crystal & symmetry & case & observed & method & result \\
\hline
Co₂B & P6₂22, no. 180 & - & Co2B (I4/mcm): volume 8.85 Å³/atom (diffraction) & r2SCAN & volume 8.6 Å³/atom \\
YCI & C2/m, no. 12 & - & - & r2SCAN+rVV10 & formation energy -1.06 eV/atom \\
AlOF & Pmmn, no. 59 & compare: mixture & - & PBEsol against the same mixture & energy in PBEsol above the mixture of its competing phases 52 meV per atom \\
Ba2IrH5 & P4/nmm & gap: HSE06, wavelength: 589, thickness: 500 & - & r2SCAN & calculated Kane energy of the transition across the least direct gap 0.17 eV \\